Computed values

- (100) PdNiGe2 surface in Pmn2_1, 5.3 Å thick film: PBE calculated band gap 0.00 eV
- ZnBeSe2 in P3m1: HSE06@PBE calculated band gap 3.13 eV
- ferroelectric LiTaO3 in R3c, (11-20) surface, 10.4 Å film: TPSS calculated band gap 3.55 eV [experiment: bulk LiTaO3 (R3c): band gap 4.7 eV]
- Au2P3TeI2 in Pm: LDA calculated band gap 0.00 eV
- zinc-blende CdSe in F-43m: PBE+D4 calculated band gap 0.57 eV [experiment: band gap 1.7 eV (zincblende, 300 K)]
- MoCaSr2O6 in Fm-3m: RPBE calculated band gap 2.17 eV [experiment: MoCaSr2O6 (P21/c): band gap 2.7 eV (powder, diffuse reflectance)]
- GaScSi2O7 in C2: HSEsol calculated band gap 6.00 eV
- (11-20) TaYBe2Si2 surface in P-3m1, 7.4 Å thick film: revPBE calculated band gap 0.00 eV
- SnCu, (10-10) film, about 7 Å thick: PW91 calculated band gap 0.00 eV
- (100) CoIrGeSi surface in P2_1, 9.4 Å thick film: optB88-vdW calculated band gap 0.00 eV
- SnGe3AsS2Cl in Pm: HSE06 calculated band gap 0.84 eV
- Sr4TeSe3 in Pm-3m: PBE0@PBE calculated band gap 3.56 eV
- (001) scrutinyite-type SnO2 surface, 5.2 Å thick film: HSE06@PBE calculated band gap 2.43 eV [experiment: SnO2 (Pbcn): band gap 3.74 eV (film, optical transmission)]
- Li2NaH3 in P-3m1: HSE06@PBE calculated band gap 4.86 eV
- (001) marcasite-type NiSb2 surface, 5.8 Å thick film: LDA calculated band gap 0.00 eV
- PtRuMn2P2 in Pmn2_1: PBEsol calculated band gap 0.00 eV